formula & symmetry & system & theory & remark & result & experiment \\
\hline
W5Ta4 & C2/m & on the lattice of W5Mo4 & HSE06 & - & density of states within about 0.2 eV of the Fermi energy 0.442 states/eV per atom & - \\
Hf₄LiCu & Cmmm, No. 65 & - & r2SCAN & without LO-TO splitting & maximum zone-center phonon frequency (no LO-TO splitting) 435 cm⁻¹ & - \\
CaCdAl8O14 & C2 & - & r2SCAN & - & highest Gamma-point phonon wavenumber of the calculated cell 933.3 cm⁻¹; ΔH_mix relative to CaAl₄O₇ (C2/c) and CdAl₄O₇ (C2/c) 1.982 meV atom⁻¹ & - \\
Pb₂SeS₃ & Fmm2, No. 42 & - & LDA & - & theoretical VBM–CBM gap 0.00 eV & - \\
MgSc₂In & Pmmm, No. 47 & - & HSE12s & - & bulk elastic modulus 61 GPa & - \\
chalcopyrite CdSiP₂ & - & -1.5% biaxial strain in the (001) plane & r2SCAN & - & minimum optical phonon frequency ω_min at the Γ point (imaginary modes negative) 69.04 cm⁻¹; directionally averaged lattice thermal conductivity κ_L at room temperature 14.59 W/(m·K); lattice thermal conductivity κ_⊥ (normal to c) at room temperature 14.85 W/(m·K); c-axis lattice thermal conductivity at room temperature 14.05 W/(m·K); lattice thermal conductivity (κ_xx + κ_yy + κ_zz)/3 at room temperature with one isotope per element 15.06 W/(m·K) & unstrained CdSiP2 (I-42d): thermal conductivity 13.6 W/(m K) (295 K); unstrained CdSiP2 (chalcopyrite, I-42d): thermal conductivity 13.6 W/(m K) (single crystal) \\
ZrSiO₄ & I4₁/amd, No. 141 & +4.5% biaxial strain in the (110) plane & PBEsol & without LO-TO splitting & maximum zone-center phonon frequency (no LO-TO splitting) 927 cm⁻¹ & unstrained ZrSiO4 (zircon, tetragonal, I41/amd): highest zone-centre phonon 1008 cm⁻¹ (Raman spectroscopy) \\
CrNi₅ & Cmmm, No. 65 & - & OFR2 & - & magnetization M 0.58 μ_B/atom & - \\
Mn2FeGa & F-43m & - & PBEsol+SOC & - & theoretical VBM–CBM gap 0.00 eV & - \\
FrAgCu₂Se₂ & C2/m, No. 12 & +2% biaxial strain in the (010) plane, other dimensions held & r2SCAN+D3(BJ) & without LO-TO splitting & maximum zone-center phonon frequency (no LO-TO splitting) 328 cm⁻¹ & - \\
15R-ZnS & R3m & - & r2SCAN & without LO-TO splitting & maximum zone-center phonon frequency (no LO-TO splitting) 341 cm⁻¹ & ZnS (F-43m): highest zone-centre phonon 277.5 cm⁻¹ (16 K, Raman scattering) \\
YSbO₄ & Cmmm, No. 65 & - & PET-OMAD-S (machine-learned potential) & - & average volume per atom 13.3 Å3/atom & - \\